Calculated properties

Formula  Space group  Case  Theory  Remark  Volume [Å³/atom]  lab value
GaCoFeRu  P-42m  -  MACE-MPA-0 (machine-learned potential)  -  13  -
Sn2NbSe6  C2/m  P = 1 GPa  rev-vdW-DF2  -  25  -
AgNiCo3Nb  R3m  -  DFT-r2SCAN  -  13  -
NiZrSb  Cmcm  -  r2SCAN+D3(BJ)  -  20  -
Ga2AgAu2Ni3  Amm2  -  PET-OMat-S (machine-learned potential)  -  15  -
C6Br6  P2_1/c  -1.5% equibiaxial strain in (100)  rVV10  -  20  -
HfZnS3  R-3  P = 6 GPa  DFT-r2SCAN  -  19  -
ZnMgO2  P3m1  -  rigid-ion Morse (force field)  -  12  -
Cu2CdGeTe4  I-4  -  DFT-r2SCAN  -  29  -
Au6LuY  Pmm2  uniaxial [001] strain of +0.75%  PET-OMat-S (machine-learned potential)  -  20  -
NiCuTi4  P4/mmm  P = 8 GPa  MACE-MPA-0 (machine-learned potential)  -  14  -
TiZnCdSe4  I-4  -  PET-OMat-S (machine-learned potential)  -  28  -
Hg6Mg2S5Se3  P3m1  -  DFT-r2SCAN  -  27  -
Fe6CN2  P-31m  P = 15 GPa  DFT-PBEsol  -  9  -
MoCu5  Cmmm  -  DFT-r2SCAN  -  12  -
B2 AuTi  -  -  AM05  doubtful  17  volume 17.23 Å³/atom (diffraction)